USb2 in P4/nmm; DFT-PBEsol; bulk modulus 85 GPa [experiment: bulk modulus = 68.7 GPa (tetragonal anti-Cu2Sb type, 300 K, powder X-ray diffraction in diamond anvil cell)]
InRb2H5 in P4/mmm, #123, on the lattice of K2InH5; DFT-r2SCAN; bulk modulus 26 GPa
nickel (Ni) in Fm-3m, #225; DFT-PBEsol (remark: doubtful); bulk modulus 227 GPa [experiment: bulk modulus = 190 GPa (adiabatic)]
In3YC3 in P63/mmc, #194; PET-OMat-S (machine-learned potential); bulk modulus 106 GPa
CuAuNi2N in P4/mmm, #123; PET-OMat-S (machine-learned potential); bulk modulus 185 GPa
TaCr4Al3 in P4/mmm; DFT-PBEsol; bulk modulus 149 GPa
AlBr2I in C2/m, #12; r2SCAN+D3(BJ); bulk modulus 19 GPa
Y2TeS in R3m; PET-MAD-S 1.6 (machine-learned potential); bulk modulus 73 GPa
AlMg2LiSe4 in I-4, #82; SevenNet-l3i5 (machine-learned potential); bulk modulus 39 GPa
PNO in Cc, #9; DFT-PBEsol; bulk modulus 50 GPa [experiment: PNO (cristobalite-type, I-42d): bulk modulus = 59.8 GPa (single crystal, 298 K, fourth-order Birch-Murnaghan fit to 55 GPa, single-crystal X-ray diffraction)]
Pt2AgIn4 in R-3m, on the lattice of Ni2AgIn4; DFT-r2SCAN; bulk modulus 147 GPa
LaZn3Al in I4mm; PET-OMat-S (machine-learned potential); bulk modulus 67 GPa
Al4Ga2N3As3 in P3m1, #156; DFT-PBEsol; bulk modulus 98 GPa
IrLiRbCl6 in P-31c, #163; PET-OMat-S (machine-learned potential); bulk modulus 14 GPa
ScFeBi2O6 in P4/mmm, #123; MACE-MPA-0 (machine-learned potential); bulk modulus 148 GPa
Mn3Ga2Si in Cmmm, on the lattice of Mn3Al2Si; DFT-r2SCAN; bulk modulus 134 GPa